LaW2O7 [I4/mmm, No. 139] | DFT (r2SCAN) | volume per atom 12.6 Å³/atom
KNaIn2S4 [R-3m, No. 166] | DFT (r2SCAN) | volume per atom 22.4 Å³/atom
Sc8ZrN9 [I4/mmm, No. 139] | DFT (r2SCAN) | volume per atom 11.4 Å³/atom
K4MgO3 [P21] | r²SCAN+rVV10 | volume per atom 17.2 Å³/atom
Zr2N [I41/amd] | r²SCAN+rVV10 | volume per atom 16.3 Å³/atom
Li12Hg5CdSi6O24 [Pm, No. 6] | DFT (r2SCAN) | volume per atom 11.1 Å³/atom
NaCl-type lanthanum mononitride, non-spin-polarized | DFT (r2SCAN) | volume per atom 18.7 Å³/atom; vs experiment: LaN (Fm-3m): volume = 18.30 Å³/atom (diffraction)
Mg2CuZn3 [R-3m, No. 166] | DFT (r2SCAN) | volume per atom 15.3 Å³/atom
Hf15Re9Ir8 [F-43m] | DFT (r2SCAN) | volume per atom 17.1 Å³/atom
Pt2Si3 [P63/mmc] | DFT (r2SCAN) | volume per atom 15.9 Å³/atom
Be2SiS4 [I-4, No. 82] | r²SCAN+rVV10 | volume per atom 16.7 Å³/atom
Ag8Cu8Al15TcS32 [P-4, No. 81] | DFT (r2SCAN) | volume per atom 19.7 Å³/atom